DFT results

Task: estimate the r²SCAN+rVV10 result for K3I5 (space group P4/mmm).
Answer: magnetic moment per atom 0.0 μ_B/atom

Task: estimate the r²SCAN result for orthorhombic CeReC₂ (space group Pnma, #62).
Answer: magnetic moment per atom 0.0 μ_B/atom

Q: What does r²SCAN+D4 give for triclinic Si₂H₅Cl₃ (space group P1̄, #2)?
A: The magnetic moment per atom is 0.0 μ_B/atom.

Q: What does r²SCAN give for K3BaFeO3 (space group Cmcm)?
A: The magnetic moment per atom is 0.0 μ_B/atom.

Q: What does r²SCAN+rVV10 give for tetragonal CuBS₂ (space group P4̄m2, #115)?
A: The magnetic moment per atom is 0.0 μ_B/atom.

Q: What does r²SCAN give for cubic MnNi₆Al (space group Fm3̄m, #225)?
A: The magnetic moment per atom is 0.8 μ_B/atom.
Experimentally, MnNi6Al (alloy, Pm-3m) has a saturation moment per atom of 0.4662 μB (vibrating sample magnetometer down to 4.2 K).

Task: estimate the r²SCAN result for rhombohedral Ti₃Fe₉Si₄ (space group R3̄m, #166) (remark: the magnetic order is undecided).
Answer: magnetic moment per atom 0.2 μ_B/atom

Task: estimate the r²SCAN result for orthorhombic Mg₂FeGa₃S₈ (space group Imm2, #44).
Answer: magnetic moment per atom 0.0 μ_B/atom

Q: What does r²SCAN+rVV10 give for tetragonal CsTaOF₄ (space group P4/m, #83)?
A: The magnetic moment per atom is 0.0 μ_B/atom.

Task: estimate the r²SCAN result for triclinic K₂S₂O₇ (space group P1, #1).
Answer: magnetic moment per atom 0.0 μ_B/atom

Task: estimate the r²SCAN result for orthorhombic La₄Ni₃O₁₀ (space group Cmce, #64) (remark: the magnetic order is undecided).
Answer: magnetic moment per atom 0.2 μ_B/atom

Q: What does r²SCAN+rVV10 give for Sillén X1 phase BaBiO₂Br?
A: The magnetic moment per atom is 0.0 μ_B/atom.